Calculated properties

ordered Si$_{0.75}$Ge$_{0.25}$O$_{2}$ (space group P$\bar{4}$m2, #115) by SevenNet-0 (machine-learned potential) → volume 18.2 Å³ per atom
Ta$_{3}$CN$_{2}$ (space group Amm2, #38), (0 1 0) slab, 18.3 Å film by PBEsol → specific surface energy 3.48 J m⁻²
defect chalcopyrite cadmium thioaluminate (space group I$\bar{4}$, #82), neutral V$_\text{S}$ defect, 35-atom cell, from the pure elements by PBE (remark: doubtful: it includes the strain energy of another functional's geometry) → formation enthalpy 2.98 eV
ordered CdS$_{0.5}$Se$_{0.5}$ (space group P3m1, #156), (11$\bar{2}$0) slab, 4.3 Å film by HSE06@PBE → calculated E$_{gap}$ 3.06 eV
PtAu (space group P-6m2) by r2SCAN → N(E) within ~0.4 eV of E$_{F}$ 0.516 states/eV per atom
boron nitride (space group P$\bar{6}$m2, #187), C$_\text{N}$ defect (site 2 of 2), 1 in 18 by HSE06@PBE → calculated maximum bandgap in the neighbourhood of the Fermi energy 3.009 eV, calculated energy of the lowest unoccupied state relative to the highest occupied state 1.691 eV, total magnetic moment per cell 1 μB, maximum local spin moment 0.181 μB [experimental value: undoped BN (P-6m2): optical gap 6.04 eV (deep-UV cryogenic micro-photoluminescence of the exciton)]
ordered AgAl$_{0.75}$Ga$_{0.25}$O$_{2}$ (space group R$\bar{3}$m, #166) by PBEsol → enthalpy of formation -1.87 eV/atom
ordered In$_{0.5}$Ga$_{0.5}$S (space group P6$_{3}$mc, #186), nanosheet, 4 layers by rVV10 → m$_{e}$* 0.21 mₑ
RbZrFeAs$_{2}$ (space group I$\bar{4}$m2, #119) by WC → N(E) within ~0.2 eV of E$_{F}$ 0.489 states/eV per atom, spin polarisation in the vicinity of the Fermi level -99.09 %, maximum local spin moment 2.952 μB
BaHfZn$_{2}$ (space group P4/mmm, #123), Zr$_\text{Hf}$ defect, 1 in 8 by PBEsol → N(E) within ~0.4 eV of E$_{F}$ 0.639 states/eV per atom
ZrSiGeO$_{6}$ (space group P2, #3) by MACE-MPA-0 (machine-learned potential) → maximum zone-centre phonon frequency ω$_{max}$ of the modelled cell 978.5 cm⁻¹
face-centered cubic silver, (0 0 1) slab, 18.2 Å film by PBE → N(E) within ~0.2 eV of E$_{F}$ 0.262 states/eV per atom